Calculated properties

crystal  space group  case  theory  remark  result  experimental value
ordered Zr0.5Ti0.5O2  C2/m  -  PBEsol  -  ΔEf -3.31 eV atom⁻¹  ZrTiO4 (orthorhombic alpha-PbO2 type, disordered, Pbcn): formation enthalpy = -2015 kJ/mol (powder, 298 K, oxide-melt solution calorimetry with tabulated oxide enthalpies)
Au3In2Ga4  P-3m1  (10-10) surface, 7.7 Å film  PBE+D3(BJ)  doubtful: it includes the strain energy of another functional's geometry  surface energy γ 1.03 J m⁻²  -